Calculated properties

With r2SCAN, we obtain for V6O13 in C2/m a mean atomic volume of 11.4 Å^3/atom. Experiment gives V6O13 (C2/m) a volume of 11.49 Å³/atom (diffraction).

With PBE, we obtain for LiBeCl3 in Cmc21 a mean atomic volume of 22.1 Å^3/atom.

Calculations on Ag4GeTe3 in P63/mmc with PBE yield a mean atomic volume of 25.8 Å^3/atom.

Calculations on Na2ZrO3 in C2/m with r2SCAN+rVV10 yield a mean atomic volume of 12.3 Å^3/atom.